First-principles data

Zr<sub>3</sub>Ti<sub>3</sub>SiAs<sub>2</sub> (P31m, trigonal), substitutional Bi on the As site, 1 in 6; r²SCAN; cell length a 7.022 angstrom; c 3.807 angstrom; average distance from the dopant site to its 9 nearest neighbors 2.895 angstrom; relative change in volume per atom 2.542 %
InAl<sub>3</sub>AsSb<sub>3</sub> (P1, triclinic), substitutional P on the As site, 1 in 4; r²SCAN; cell length a 4.333 angstrom; cell parameter along the b axis 7.491 angstrom; c 7.518 angstrom; average distance from the dopant site to its 4 nearest neighbors 2.463 angstrom; relative change in volume per atom -0.681 %
Sr2CuSi (R3m), K substituting for Sr (site 2 of 2), 1 in 26; r²SCAN; cell length a 4.215 angstrom; c 24.75 angstrom; average distance from the dopant site to its 6 nearest neighbors 3.407 angstrom; relative change in volume per atom 0.456 %
Sc<sub>2</sub>MoGa<sub>5</sub> (I4mm, tetragonal); r²SCAN; cell length a 6.185 angstrom; c 6.944 angstrom
Pt<sub>4</sub>S<sub>4</sub>Se<sub>3</sub>Te (P3m1, trigonal), substitutional Cr on the Pt site (next to 6 Se), 1 in 12; rVV10; cell length a 3.751 angstrom; c 20.47 angstrom; average distance from the dopant site to its 6 nearest neighbors 2.542 angstrom; relative change in volume per atom -1.237 %
Sb<sub>2</sub>Se<sub>2</sub>Te (R-3m, rhombohedral), substitutional Au on the Sb site, 1 in 26; r²SCAN+rVV10; cell length a 4.101 angstrom; c 29.47 angstrom; average distance from the dopant site to its 6 nearest neighbors 2.863 angstrom; relative change in volume per atom -1.428 %
NbAu<sub>2</sub> (I4/mmm, tetragonal); r²SCAN; cell length a 2.929 angstrom; c 12.22 angstrom
Pd<sub>13</sub>Al<sub>9</sub> (P-3m1, trigonal), substitutional Co on the Pd site (site 1 of 4), 1 in 26; r²SCAN; cell length a 8.332 angstrom; c 5.405 angstrom; average distance from the dopant site to its 14 nearest neighbors 2.854 angstrom; relative change in volume per atom -0.621 %
Pd<sub>2</sub>Ag<sub>5</sub> (C2/m, monoclinic), substitutional Cu on the Ag site (site 1 of 3), 1 in 20; r²SCAN; cell length a 9.003 angstrom; cell parameter along the b axis 4.020 angstrom; c 6.375 angstrom; average distance from the dopant site to its 12 nearest neighbors 2.809 angstrom; relative change in volume per atom -1.106 %
luzonite Cu<sub>3</sub>AsS<sub>4</sub>, substitutional Pt on the As site, 1 in 4; r²SCAN; cell length a 5.270 angstrom; c 10.41 angstrom; average distance from the dopant site to its 4 nearest neighbors 2.291 angstrom; relative change in volume per atom -0.288 %
SrGa2Te4 (Cccm), Ag substituting for Sr, 1 in 4; r²SCAN; cell length a 6.811 angstrom; cell parameter along the b axis 11.66 angstrom; c 11.69 angstrom; average distance from the dopant site to its 8 nearest neighbors 3.653 angstrom; relative change in volume per atom -1.805 %
Ge<sub>2</sub>Si (C222<sub>1</sub>, orthorhombic), substitutional Al on the Ge site (site 2 of 3), 1 in 32; r²SCAN; cell length a 8.303 angstrom; cell parameter along the b axis 8.315 angstrom; c 6.944 angstrom; average distance from the dopant site to its 4 nearest neighbors 2.473 angstrom; relative change in volume per atom 0.156 %
BeO (F-43m), N substituting for O, 1 in 27; r²SCAN; cell length a 3.803 angstrom; average distance from the dopant site to its 4 nearest neighbors 1.679 angstrom; relative change in volume per atom 0.593 %
Y5ErO9 (P31m, #157), middle pair; PBEsol; cell length a 6.296 angstrom; c 11.54 angstrom; minimum distance between the two erbium atoms 5.755 angstrom
Rh2Ni2AsP (P4mm); PBEsol; cell length a 3.509 angstrom; c 5.986 angstrom; ρ 9.665 g/cc; mean nearest-neighbour distance 2.284 angstrom; mean nearest-neighbour distance of Rh 2.299 angstrom
Ta<sub>5</sub>S<sub>8</sub>, substitutional W on the Ta site (site 1 of 3) in a sheet, 1 in 10; r²SCAN; cell length a 3.261 angstrom; cell parameter along the b axis 5.786 angstrom; z<sub>max</sub> − z<sub>min</sub> of the atomic positions 9.478 angstrom; average distance from the dopant site to its 6 nearest neighbors 2.457 angstrom; relative change in area per atom -0.044 %
Hf<sub>4</sub>NbC<sub>4</sub> (I4/m, tetragonal), substitutional Mo on the Nb site, 1 in 4; r²SCAN; cell length a 7.231 angstrom; c 4.636 angstrom; average distance from the dopant site to its 4 nearest neighbors 2.232 angstrom; relative change in volume per atom -0.651 %
Sc2VNi9 (P4/mmm), W substituting for V, 1 in 4; r²SCAN; cell length a 3.621 angstrom; c 10.89 angstrom; average distance from the dopant site to its 12 nearest neighbors 2.511 angstrom; relative change in volume per atom 0.584 %
ScAuSnS<sub>2</sub>Se (Cmcm, orthorhombic), substitutional Br on the Se site, 1 in 6; r²SCAN; cell length a 3.863 angstrom; cell parameter along the b axis 14.33 angstrom; c 10.21 angstrom; average distance from the dopant site to its 4 nearest neighbors 2.882 angstrom; relative change in volume per atom 0.027 %
In<sub>3</sub>Ga<sub>2</sub>Al<sub>3</sub>As<sub>8</sub> (Cm, monoclinic); r²SCAN; cell length a 7.141 angstrom; cell parameter along the b axis 4.123 angstrom; c 27.13 angstrom
BaSrAgSb (F-43m, cubic), substitutional Pb on the Sb site, 1 in 8; r²SCAN; cell length a 8.141 angstrom; average distance from the dopant site to its 8 nearest neighbors 3.556 angstrom; relative change in volume per atom 0.027 %
HfMo<sub>3</sub>Se<sub>2</sub>Te<sub>6</sub> (P3m1, trigonal); r²SCAN+rVV10; cell length a 3.565 angstrom; c 27.76 angstrom
Mg<sub>3</sub>RhPd<sub>2</sub>Ga<sub>3</sub> (P-62m, hexagonal); r²SCAN; cell length a 7.176 angstrom; c 3.267 angstrom
NbCoCuIn (F-43m), Ga substituting for Co, 1 in 8; r²SCAN; cell length a 6.202 angstrom; average distance from the dopant site to its 8 nearest neighbors 2.777 angstrom; relative change in volume per atom 1.784 %
mitrofanovite Pt3Te4 (R-3m), Re substituting for Pt (next to 3 Pt and 3 Te), 1 in 12; r²SCAN; cell length a 4.014 angstrom; c 37.25 angstrom; average distance from the dopant site to its 6 nearest neighbors 2.675 angstrom; relative change in volume per atom 1.052 %
W<sub>6</sub>As<sub>11</sub>Br (Cm, monoclinic); r²SCAN; cell length a 9.317 angstrom; cell parameter along the b axis 10.23 angstrom; c 7.714 angstrom
Ca2Ni3AgSb4 (P-4m2), Au substituting for Ag, 1 in 4; r²SCAN; cell length a 4.464 angstrom; c 10.46 angstrom; average distance from the dopant site to its 4 nearest neighbors 2.696 angstrom; relative change in volume per atom -0.054 %
B20 NiSi (P213), Rh substituting for Si, 1 in 16; r²SCAN; cell length a 4.477 angstrom; average distance from the dopant site to its 7 nearest neighbors 2.552 angstrom; relative change in volume per atom 0.832 %
L10 AuCu (P4/mmm, tetragonal); PBEsol; cell length a 2.841 angstrom; c 3.518 angstrom; vs experimental value: a = 2.8, c = 3.67 Å (diffraction)
USiSe (I4/mmm); PBEsol; cell length a 3.851 angstrom; c 15.87 angstrom; ρ 9.736 g/cc; mean nearest-neighbour distance 2.789 angstrom; minimum atomic pair distance r<sub>min</sub> 2.723 angstrom; vs experimental value: USiSe (tetragonal, P4/nmm): density 8.98 g/cm³ (X-ray density)
In2AlSb3 (Cm); r²SCAN; cell length a 7.867 angstrom; cell parameter along the b axis 13.62 angstrom; c 4.539 angstrom
β-HgS (F-43m), Pb substituting for Hg, 12.5% Pb; r²SCAN; cell length a 6.008 angstrom; average distance from the dopant site to its 4 nearest neighbors 2.777 angstrom; relative change in volume per atom 4.096 %